At the SevenNet-l3i5 (machine-learned potential) level, BaPbZr2O6 (R3) shows a volume of 17 Å³/atom. According to SevenNet-l3i5 (machine-learned potential), Ti2VO4 (Fdd2) (remark: doubtful: it relaxed to a cell whose proportions differ from the given one's by over 8%) has a volume of 10 Å³/atom. According to r2SCAN, Au3 Ga1 Sr1 (#129) has a volume of 22 Å³/atom. At the r2SCAN level, Cl2 I1 Li2 Tl1 (#121) shows a volume of 27 Å³/atom. According to PBEsol, Cu2 Hg1 S4 Sn1 (#121) has a volume of 21 Å³/atom. At the r2SCAN level, Pd6In5Sn3 (Cm) shows a volume of 21 Å³/atom. At the r2SCAN level, AlB2-type HfB2 (#191) shows a volume of 10 Å³/atom. As measured, it has a volume of 9.90 Å³/atom (diffraction). According to r2SCAN+rVV10, Co3 Sn1 Ta2 (#194) has a volume of 14 Å³/atom. According to rigid-ion Morse (force field), ordered Ge0.5Si0.5O2 (#109) has a volume of 9 Å³/atom. At the PBEsol level, CuAg3Ga2Al2Te8 (C2) shows a volume of 29 Å³/atom. At the SevenNet-l3i5 (machine-learned potential) level, Mo3 Ti4 (#166) shows a volume of 16 Å³/atom. According to PBEsol, Ni6AuAg3Sn2 (P3m1) has a volume of 16 Å³/atom. According to MACE-MPA-0 (machine-learned potential), N4 Nb2 Ta1 V1 (#156) has a volume of 10 Å³/atom. According to HSE06, ordered CdSe0.8Te0.2 (#82) has a volume of 30 Å³/atom. According to r2SCAN, LaCN2Cl (P21/m) has a volume of 16 Å³/atom. In the lab, it shows a volume of 15.92 Å³/atom (diffraction). At the PET-MAD-S 1.6 (machine-learned potential) level, Nb1 P2 Si2 Ta1 (#99) shows a volume of 15 Å³/atom. At the SevenNet-l3i5 (machine-learned potential) level, La1 Pd5 Pt1 Sc1 Si1 (#8) shows a volume of 18 Å³/atom. According to SevenNet-l3i5 (machine-learned potential), Hg1 Mg1 S4 Te4 Zn6 (#6) has a volume of 26 Å³/atom. According to rev-vdW-DF2, HfSn2Se6 (P-31m) has a volume of 26 Å³/atom. At the PET-OMat-S (machine-learned potential) level, CsRb4I5 (Immm) shows a volume of 54 Å³/atom. According to rev-vdW-DF2, Br1 I3 O2 Y4 (#8) has a volume of 28 Å³/atom. At the r2SCAN level, Hf2 O8 Si1 Sn1 (#44) shows a volume of 11 Å³/atom. According to PET-OMat-S (machine-learned potential), Mn4 Sn4 Y3 (#71) has a volume of 22 Å³/atom. According to PBEsol, Au1 Ir2 La3 Mg3 (#189) has a volume of 22 Å³/atom.